Computed values

With r²SCAN, we obtain for Sc4Zr2Ru2Al (#71) an enthalpy of formation of -0.4 eV per atom.

Calculations on K2Au3 (R-3m) with r²SCAN yield a volume of 27 Å³ per atom. Measurements on K2Au3 (Immm) find a volume of 27.04 Å³/atom (diffraction).

Calculations on Be2AlF7 (#166) with r²SCAN yield a magnetization M of 0.0 Bohr magnetons per atom.

Calculations on La2AgAl (Fm-3m) with r²SCAN (remark: the magnetic order is undecided) yield a magnetization M of 0.1 Bohr magnetons per atom.

With r2SCAN+U+rVV10, we obtain for CoO (P42/mnm) a calculated E_g (direct) of 1.26 eV.

With GGA-PBE, we obtain for CeCo2B6 (#71) a magnetization M of 0.0 Bohr magnetons per atom.

With r²SCAN, we obtain for NiAlO2 (#194) (no spin) a ρ of 5.12 g/cm3, a cohesive energy of 5.71 eV per atom and a N(E_F) of 0.19 per eV per atom.

Calculations on CsNaTl2W2O8 (#164) with HSE yield a calculated E_g (direct) of 5.40 eV, a ρ of 6.44 g/cm3 and a ΔE vs. competing phases of -7 meV/atom.

Calculations on Pa2Mo2O11 (#35) with r²SCAN yield a ρ of 3.95 g/cm3, a ΔE vs. competing phases of 63 meV/atom and a cohesive energy of 6.49 eV per atom.

With r²SCAN, we obtain for TmCoAl (#63) an enthalpy of formation of -0.4 eV per atom.

With r²SCAN, we obtain for TiIrP (F-43m) a magnetization M of 0.0 Bohr magnetons per atom.

Calculations on LaSi (#63) with r²SCAN yield a ρ of 5.35 g/cm3, a cohesive energy of 5.11 eV per atom and a N(E_F) of 0.462 per eV per atom. In the lab, LaSi (orthorhombic, Pnma) shows a density of 5.386 g/cm³ (X-ray density).

Calculations on BiCuS2 (#11) with HSE06+D3 yield a volume of 21 Å³ per atom. Measurements on BiCuS2 (Pnma) find a volume of 21.85 Å³/atom (diffraction).

With r2SCAN+rVV10, we obtain for RbPbSb (Pnma) a volume of 38 Å³ per atom.

With GGA-PBE, we obtain for Y6FeSb2 (P-62m) an enthalpy of formation of -0.6 eV per atom.

With GGA-PBE, we obtain for full-Heusler Ru2VGa a magnetization M of 0.0 Bohr magnetons per atom.

With r2SCAN+rVV10, we obtain for Li2(OH)Cl (Pmma) a volume of 11 Å³ per atom.

Calculations on Rb2CoPdF6 (#12) with r2SCAN+U yield an enthalpy of formation of -2.4 eV per atom.

Calculations on Sr3P2S8 (#164) with r2SCAN+rVV10 yield a volume of 23 Å³ per atom.

With vdW-DF3-opt2, we obtain for rhombohedral MoS2 an enthalpy of formation of -1.0 eV per atom. Measurements on MoS2 (P63/mmc) find a formation enthalpy of -65.8 kcal/mol (298 K, crystalline, fluorine bomb calorimetry).

Calculations on PaMn2P2 (#62) with r²SCAN yield a max. atomic moment of 2.86 μ_B, a μ_0M_s of 0.00 T, an abs((N_↑ − N_↓)/(N_↑ + N_↓)) at E_F of 0.0 % and an energy by which FM order is favored over the best competing order of -59.4 meV per magnetic atom.

Calculations on CoAlCr2O6 (#146) with GGA-PBE yield a max. atomic moment of 2.20 μ_B, a μ_0M_s of 0.00 T and an energy by which FM order is favored over the best competing order of -121 meV per magnetic atom.

Calculations on Co5Pd4H (#139) with r²SCAN yield a ρ of 10.07 g/cm3, a ΔE vs. competing phases of 87 meV/atom, a cohesive energy of 4.18 eV per atom and a N(E_F) of 0.53 per eV per atom.

With r2SCAN+U, we obtain for LiNi4O4F (I4/mmm) (element: Li) an average binding energy of the Li atoms of 4.56 eV per atom, a V_avg for 100% Li extraction of 4.56 V, a volume change upon lithium uptake relative to the lithium-free structure of 3.2 %, an energy above competing phases after complete Li removal of 94 meV/atom and an average voltage for complete lithium deintercalation of 4.56 V.